Calculated properties

When Co2PbP2 [I4/mmm] is calculated with DFT-r2SCAN, the calculated density is 7.78 g cm⁻³, the cohesive energy (E_coh) is 4.04 eV atom⁻¹ and the D(EF) is 0.377 per eV per atom. When the (001) face of PSSi [No. 52] (against: water) is calculated with band alignment (HSE06, as a correction to r2SCAN+rVV10), the HSE06 driving force for photocatalytic H₂ evolution at pH 7 is 0.46 eV, the band-edge overpotential for oxygen evolution χ(O₂) at pH 7 (HSE06) is 0.99 eV and the lesser of the H₂ and O₂ evolution margins in neutral water at the lowest-energy facet with the HSE06 hybrid functional is 0.46 eV. When the (001) face of BaH₂O₂ [No. 62] is calculated with r2SCAN+rVV10, the surface energy σ is 0.47 J m-2. When BaInLuSe₄ [No. 62] is calculated with r2SCAN+rVV10, the magnetic moment is 0.00 μB per atom. We ran PET-MAD on the (100) surface of DyScNi4 [F-43m] and found that its ΔE_ads of undissociated N₂ (relaxed and computed with an ML potential) is -1.60 eV and its MLIP energy of adjacent coadsorbed N₂ fragments (MLIP-relaxed structures) is -1.69 eV. When CuSe (P63/mmc) is measured, the formation enthalpy is -39.5 kJ/mol (powder, 298.15 K, calorimetry). We ran DFT-r2SCAN on CuSe [No. 164] and found that its ΔHf is -0.13 eV atom⁻¹. When RbK3Se4 [C2] is calculated with an optimally tuned hybrid with spin-orbit coupling, the calculated band gap Eg is 4.02 eV. When AuLaSi [No. 187] is calculated with r2SCAN+rVV10, the ΔHf is -0.92 eV atom⁻¹.